{"compound": "FeSe", "system": "sheet", "method": "SCAN", "remark": "doubtful", "WF [eV]": 4.44}
{"compound": "monoclinic NbTaSe₅", "space_group": "P2/m, monoclinic", "method": "HSE06@PBE", "theoretical energy band gap [eV]": 0.69}
{"compound": "cubic ordered In₀.₇₅Ga₀.₂₅P", "space_group": "P4̄3m, cubic", "method": "AM05", "theoretical minimum direct band gap [eV]": 0.984, "measured": "In0.75Ga0.25P (P63mc): band gap = 1.6 eV (nanostructure, 10 K, photoluminescence assigned to band-to-band emission)"}
{"compound": "monoclinic Al₂Ga₄N₅Sb", "space_group": "Pm, monoclinic", "method": "PET-MAD-S 1.6 (machine-learned potential)", "bulk modulus B0 [GPa]": 133}
{"compound": "hexagonal SnTe₂", "space_group": "P6₃mc, hexagonal", "method": "r2SCAN+D3(BJ)", "theoretical energy band gap [eV]": 0.00}
{"compound": "rhombohedral Al₂GaInO₆", "space_group": "R3, rhombohedral", "method": "rSCAN", "remark": "doubtful: it includes the strain energy of another functional's geometry", "formation enthalpy [eV atom⁻¹]": -2.59}
{"compound": "demicheleite-(I) (BiSI)", "method": "PBE+D3", "theoretical minimum direct band gap [eV]": 1.695, "measured": "smallest direct gap = 1.63 eV (room-temperature photoluminescence peak)"}
{"compound": "FeCoPdNi", "space_group": "Pmmm", "method": "MS2", "net magnetic moment μ [Bohr magnetons per atom]": 1.45, "measured": "Fe0.25Co0.25Ni0.25Pd0.25 (alloy, Fm-3m): saturation moment per atom = 1.478 μB (magnetization isotherm at 50 K)"}